Computed values

crystal	space group	system	experiment	functional	cell volume per atom [Å³ per atom]
CuPdHfY	F4̄3m, #216	-	-	SevenNet-0 (machine-learned potential)	19.4
Zn₄AgInLa₆	I4/mmm, #139	-2.4% uniaxial strain along [001]	-	DFT (r2SCAN)	27.3
TlAuBr₄	C2/m, #12	-2.25% biaxial strain in the (010) plane	-	DFT (LDA)	28.5
barium triselenide	P4̄2₁m, #113	-	volume = 28.15 Å³/atom (diffraction)	optB86b-vdW	27.8
Al₂AgNiRu	I4mm, #107	+2.25% biaxial strain in the (001) plane	-	DFT (r2SCAN)	13.9
Zn₂LaBaSi₂	C2/m, #12	-	-	PET-OMat-S (machine-learned potential)	24.8
WTa₂Si₆	C222, #21	-	-	DFT-PBEsol	14.0
tetragonal CHN	-	-	-	DFT (LDA)	10.6